Calculated properties

Task: estimate the PET-MAD-S 1.6 (machine-learned potential) result for CuGa2PSe2 in I-4m2.
Answer: formation energy per atom -0.55 eV atom⁻¹

Task: estimate the HISS result for SSiU in P4/nmm, tetragonal (+2.4% biaxial strain parallel to (001), zero out-of-plane strain).
Answer: calculated energy band gap 0.00 eV

Task: estimate the r2SCAN+rVV10 result for Cd2Ni3Pd3 in Pmmm, orthorhombic.
Answer: V/N 14.2 Å^3/atom

Task: estimate the r2SCAN+rVV10 result for B2N3Sc in P-6m2, hexagonal.
Answer: crystal density 3.021 g/cm3, avg. NN distance rNN 1.661 Å, cell parameter a 2.688 Å, c-axis length 19.08 Å and mean Sc-site bond distance (CN = 3) 1.877 Å

Task: estimate the CHGNet 0.3.0 (machine-learned potential) result for AlB4Ti in P6/mmm, hexagonal.
Answer: V/N 8.5 Å^3/atom

Q: What does PET-MAD-S 1.6 (machine-learned potential) give for NbO10V3 in P1, triclinic (P = 6 GPa)?
A: The V/N is 11.8 Å^3/atom.

Q: What does DFT-r2SCAN give for Cs2RbFeF6 in I4/m (spins alternating (110) planes)?
A: The largest atomic spin magnetic moment is 4.264 μ_B.

Task: estimate the DFT-PBE result for As2CoK2 in Cmcm, orthorhombic.
Answer: magnetic moment 0.21 Bohr magnetons per atom

Q: What does HSE12s give for Rb2CuNiCl6 in P-3m1 (+2% biaxial strain in the (0001) plane)?
A: The magnetic moment is 0.30 Bohr magnetons per atom.

Q: What does rVV10 give for C8H4N2S2 in P21/c (at 6 GPa)?
A: The minimum optical phonon frequency ω_min at the Γ point (imaginary modes negative) is 53.90 1/cm.

Task: estimate the r2SCAN+rVV10+SOC result for Cr10W in C2/m, monoclinic.
Answer: N(E) within ~0.4 eV of EF 0.657 states/eV per atom

Task: estimate the DFT-HSE06 result for B2CoO6Sr2 in C2/m, monoclinic.
Answer: calculated energy band gap 4.22 eV
In the lab, B2CoO6Sr2 (C2/m) shows a band gap of 3.5 eV (powder, UV-vis diffuse reflectance).

Task: estimate the PET-OMAD-S (machine-learned potential) result for Au5Zn4Al in P4/mmm.
Answer: incompressibility 127 GPa

Task: estimate the SevenNet-l3i5 (machine-learned potential) result for Nb9Zr in P4/mmm, tetragonal.
Answer: formation energy per atom 0.03 eV atom⁻¹

Task: estimate the EAM (force field) result for FeMoTi6 in I4/mmm, tetragonal (remark: without LO-TO splitting).
Answer: highest optical phonon frequency at Γ 288 1/cm

Task: estimate the DFT-HSE06 result for AgZn5 in P-62m, hexagonal.
Answer: N(E) within ~0.2 eV of EF 0.136 states/eV per atom

Task: estimate the RS-DDH result for cubic double perovskite Ba2MgO6W.
Answer: calculated direct band gap 4.837 eV

Task: estimate the DFT-r2SCAN result for AgAl2Pd6 in Fmmm, orthorhombic (with the lattice vectors of Pd6CuAl2).
Answer: incompressibility 211 GPa

Task: estimate the DFT (LDA) result for BaBi2Sc2Se7 in R32, rhombohedral (remark: doubtful: it includes the strain energy of another functional's geometry).
Answer: formation energy per atom -0.89 eV atom⁻¹

Q: What does mBEEF give for C4H9PO4S in Pc, monoclinic (remark: doubtful: it includes the strain energy of another functional's geometry)?
A: The formation energy per atom is -0.52 eV atom⁻¹.

Task: estimate the SevenNet-0 (machine-learned potential) result for Al2C2CrZr3 in P3m1, trigonal.
Answer: formation energy per atom -0.52 eV atom⁻¹

Q: What does rev-vdW-DF2 give for F6PdS2 in P-1, triclinic?
A: The V/N is 15.1 Å^3/atom.

Q: What does DFT-r2SCAN give for Mo5CuAl4 in P4/mmm (on the lattice of Ti5CuAl4)?
A: The N(E) within ~0.2 eV of EF is 0.718 states/eV per atom.

Q: What does SevenNet-l3i5 (machine-learned potential) give for monoclinic O3W in P21/c, monoclinic?
A: The V/N is 14.3 Å^3/atom.
Experiment gives O3W (P21/c) a volume of 13.22 Å³/atom (diffraction).